Computed values

## Zn3Mn (P63/mmc), (0001)-oriented surface, slab thickness = 4.3 Å
GGA-PBE results
maximum atom-resolved spin moment: 3.448 μB

## BiI3-type VBr3, freestanding sheet, 1L nanosheet
LDA results
maximum atom-resolved spin moment: 1.819 μB

## TiNbO4 (I-4m2)
HSE03 results
maximum atom-resolved spin moment: 0.492 μB

## Zn2CuAs2O8 (P-1), (001)-oriented surface, slab thickness = 18.8 Å
PBE+D3(BJ) results
maximum atom-resolved spin moment: 0.704 μB

## CuSiO3 (Pmma), sheet, 2 layers
LDA results
remark: not the ground state
maximum atom-resolved spin moment: 0.000 μB

## EuPb3Te4 (Pm-3m), Sb substituting for Te (next to 6 Pb), 6.25% Sb
GGA-PBE results
maximum atom-resolved spin moment: 6.516 μB

## MnFe (Pm-3m), (110)-oriented surface, slab thickness = 5.9 Å
r²SCAN results
remark: doubtful: two programs disagree under PBEsol
maximum atom-resolved spin moment: 3.889 μB

## Sc2FeCoO6 (R3)
r²SCAN results
maximum atom-resolved spin moment: 3.885 μB

## Sn2MoS6 (C2/m), freestanding sheet, layer count 2
HSE03 results
maximum atom-resolved spin moment: 0.000 μB

## Sn3PbO4, Cu atom occupying a Pb lattice site in a sheet, 1 of 4 replaced
revPBE+D3 results
maximum atom-resolved spin moment: 0.521 μB

## NbNiO4 (P2/c)
HSE results
maximum atom-resolved spin moment: 0.910 μB

## LaTeCl (Pnma), neutral vacant La site, simulation box of 24 atoms
revPBE+D3(BJ) results
maximum atom-resolved spin moment: 0.376 μB

## Ge3Si3N8 (Pm), neutral vacant N site (site 2 of 8), simulation box of 28 atoms
GGA-PBEsol results
maximum atom-resolved spin moment: 0.324 μB

## NiBr2 (R-3m)
LDA (VWN) results
maximum atom-resolved spin moment: 1.339 μB
measured: ordered moment 2 μB (CdCl2 type, for Ni)

## VCl3 (R-3), sheet, 2 layers
r2SCAN+rVV10 results
maximum atom-resolved spin moment: 1.863 μB

## TaPb2FeO6 (Fm-3m)
GGA-PBE results
maximum atom-resolved spin moment: 4.017 μB
measured: TaPb2FeO6 (alloy, R3m): ordered moment 3.08 μB (for Fe, 10 K, neutron powder diffraction)

## MnCs2F6 (Fm-3m)
r²SCAN results
maximum atom-resolved spin moment: 2.773 μB

## Sc2GaN3 (P3m1), neutral vacant Sc site (site 3 of 4), simulation box of 36 atoms
GGA-PBE results
maximum atom-resolved spin moment: 0.549 μB

## K3NdP2O8 (P21/m)
HSE03 results
maximum atom-resolved spin moment: 2.826 μB

## GaNiS2Cl2, freestanding sheet
HSE results
remark: doubtful: a missing or small moment may come from starting with too little spin, or none
maximum atom-resolved spin moment: 0.000 μB

## TlErSeTe (R3m), (11-20)-oriented surface, slab thickness = 4.3 Å
GGA-PBE results
maximum atom-resolved spin moment: 2.713 μB

## RuCo (P4/mmm)
LDA results
remark: doubtful
maximum atom-resolved spin moment: 0.001 μB

## GeCrTe3 (R-3), freestanding sheet, 1L nanosheet
LDA+U results
maximum atom-resolved spin moment: 3.406 μB

## alpha-TiCl3 (R-3), sheet, 1 layer
r2SCAN+rVV10 results
maximum atom-resolved spin moment: 0.893 μB